Computed values

hexagonal SrLaNi₈B₂ in P6/mmm, temperature: 1600; PET-MAD; max(αa, αb, αc) − min(αa, αb, αc) for 300–1600 K (MD, universal ML potential): 4.2 ×10⁻⁶ K⁻¹
(0001) hexagonal Hf₃Al₃C₅ surface in P6₃/mmc; the study of adsorption in HSE06+D4 (starting from r²SCAN's structures); hydrogen adsorption energy E_ads at the HSE06-D4 level: -1.12 eV
hexagonal HfPtGa in P6̄2c; r²SCAN, with faces that a learned potential relaxed and DFT didn't; nanoparticle formation energy ΔEf at a size of 5 nm, using slab models relaxed only with a machine-learned interatomic potential: -0.751 eV per atom
tetragonal MnPt₅Ga in P4/mmm; r2SCAN; density: 16.60 g/cm³; ΔE vs. competing phases: 70 meV atom⁻¹; atomization energy per atom: 5.40 eV per atom; electronic density of states at the Fermi level N(EF): 0.69 per eV per atom
1T-TiSe2 in P-3m1; r²SCAN+D4; formation enthalpy: -1.3 eV per atom
Sr4CdO5 in I4/m; G₀W₀@r²SCAN; calculated difference between the direct and fundamental G0W0 band gaps without excitonic effects: 0.23 eV
Li2MgF4 in P4122, (210) surface; r2SCAN; surface formation energy: 0.7 J m-2
hexagonal AgCd₃ in P6̄m2; r²SCAN+rVV10; formation enthalpy: 0.0 eV per atom; vs experiment: AgCd3 (P63/mmc): formation enthalpy -20.6 kJ/mol (298 K)
hexagonal zinc telluride (ZnTe) in P6₄22, Pb substituting for Te (Pb_Te); r²SCAN+rVV10, against HSE06's band edges; donor ionization energy: 0.88 eV; acceptor CTL w.r.t. VBM: 0.74 eV; deepest defect level measured from the nearest band edge: 0.69 eV
tetragonal Cu₂BeGeTe₄ in I4̄; HSE06; calculated Eg^dir: 1.03 eV
(101̄2) hexagonal Nb₂Mn₃Al surface in P6₃/mmc; r2SCAN; E_vac − EF: 4.0 eV
(213̄1) hexagonal GdCuIn surface in P6̄2m; r2SCAN; surface formation energy: 1.2 J m-2
HgCd4Se5 in P3m1; r²SCAN+rVV10; B0: 54 GPa
A-site-ordered perovskite Cu₃Mn₄ThO₁₂; r2SCAN; mean atomic volume: 10 A^3/atom; vs experiment: volume 9.96 Å³/atom (diffraction)
cubic Mg₃CdS₄ in Pm3̄m; r²SCAN+rVV10; mean atomic volume: 18 A^3/atom
rhombohedral YB in R3̄m; r²SCAN+rVV10; elongation of the equilibrium morphology: 1; flatness of the crystal's equilibrium form: 1.29; proportion of the equilibrium particle surface occupied by the dominant facet type: 31 %; weighted surface energy γ̄ (Wulff shape): 1.31 J m-2; formation energy ΔEf for a 5 nm crystallite: -0.254 eV per atom; particle sphericity from the Wulff construction: 0.95